B1 LaS(100) by r²SCAN => surface energy per unit area 0.64 J m-2
CsAs4O6I(0001) (space group P6/mmm) by band alignment in G0W0 (on r2SCAN's bands) => IP (G0W0, most stable surface) 7.44 eV, electron affinity χ at the G_0W_0 level 2.96 eV
intermetallic NaPa9(001) (space group C2/m) by r²SCAN => workfunction 3.07 eV
InSe: monolayer InSe with 3 S added and 1 Se removed, structure 2ef9c7 by our DFT code (PBEsol) => energy relative to the initial configuration -1.97 eV
thallium magnesium chloride TlMgCl3 (space group P63/mmc) by a hybrid's calculation of manganese's light (HSE06 ΔSCF on r2SCAN+U's structure, scaled to measurement) => Mn²⁺ emission energy 1.73 eV
GeTe (space group Pnma) by r2SCAN+D4 => mass per unit volume 5.79 g cm⁻³, E_compound − E_competing phases 47 meV per atom; vs experimental value: GeTe (R3m): density = 6.19 g/cm³ (298 K)
Ge with 5% Si, doped with 10^20.11 cm⁻³ Ga, grown at 550 °C by VASP (PBEsol) (remark: an upper limit) => decimal logarithm of the compensation charge density in cm⁻³ 12
Li11Ta3O12F2 (space group C2/m) by r2SCAN+rVV10 => volume 8.9 Å³ per atom
As-doped (10^17 cm⁻³) ZnSe alloyed with 40% ZnTe and grown at 800 °C with an anion share of 0 by VASP (PBEsol with hybrid band edges) (remark: in holes, at the solubility limit) => log10 doping limit (cm⁻³) 14.11
beryllium-doped BAs with a dopant concentration of 10^18.84 cm⁻³, annealed at 900 °C after growth at 900 °C, an anion share of 0.15 and a hydrogen partial pressure of 10^−3 bar by HSE (25% exact exchange, 33% in cubic BN) defect energies in mass action (remark: an upper limit) => decimal logarithm of the compensation charge density in cm⁻³ 12
CsLaBe4N4 (space group P4/mcc), (101) surface by r2SCAN+rVV10 => surface energy per unit area 0.80 J m-2
Zn4B6O12S (space group I-43m) by r2SCAN+rVV10 => hole self-trapping energy 0.57 eV, self-trapped hole level depth 1.61 eV
inverse perovskite Ba3PbO (space group Pm-3m), (110) surface, another cut by r2SCAN+rVV10 => surface energy per unit area 0.95 J m-2
PaON (space group P4/nmm) by HSE => bulk modulus K at the HSE06 level 261 GPa, elastic shear modulus μ at the HSE06 level 107 GPa, HSE06 Young's modulus 282 GPa
Si: the Si(001) surface with 1 Br, 1 Cl and 2 H added, structure fd0c02 by our DFT code (PBEsol) => energy relative to the initial configuration -1.57 eV
cristobalite-type BAsO4 (space group I-4) by r2SCAN+rVV10 => largest principal effective mass of holes 3.39 m_e, separation ΔE between the top valence band and the next lower band at the hole band edge 0.30 eV, smallest splitting between the lowest and next conduction bands near the conduction band minimum 2.93 eV, smallest energy separation to the next band among states near the valence band maximum 0.00 eV, absolute CBM offset between spin channels 0.00 eV, depth of the highest opposite-spin valence state below the valence band maximum 0.00 eV
iron telluride FeTe2 (space group Pa-3), (100) surface plane by r2SCAN+rVV10 => workfunction 4.66 eV
plutonium palladium silicide PuPdSi3 (space group I4mm) by r²SCAN => volume 17.4 Å³ per atom
ScTaC2 (space group R-3m) by r²SCAN => mass per unit volume 8.87 g cm⁻³, E_compound − E_competing phases -38 meV per atom, E_coh 7.63 eV atom⁻¹, density of states at the Fermi level 0.12 per eV per atom
AlIn3As2Sb2 on InAs (ε = −1.2%) with cation-first stacking by GGA-PBEsol => absolute value of the barrier strain 3.10 %
intermetallic CsIr (space group Cmcm) by GGA-PBE => volume 37.0 Å³ per atom
lanthanum gold oxide LaAuO2 (space group R-3m) by r²SCAN => mass per unit volume 7.87 g cm⁻³, E_coh 5.63 eV atom⁻¹
ZrSnBr6 (space group P312) by r2SCAN+rVV10 => magnetic moment per atom 0.00 μ_B/atom
CsCl-type RuSi (space group Pm-3m) by r2SCAN+rVV10 => mass per unit volume 8.72 g cm⁻³, E_compound − E_competing phases -74 meV per atom, E_coh 6.42 eV atom⁻¹, density of states at the Fermi level 0.12 per eV per atom; vs experimental value: density = 8.5 g/cm³ (β, B2)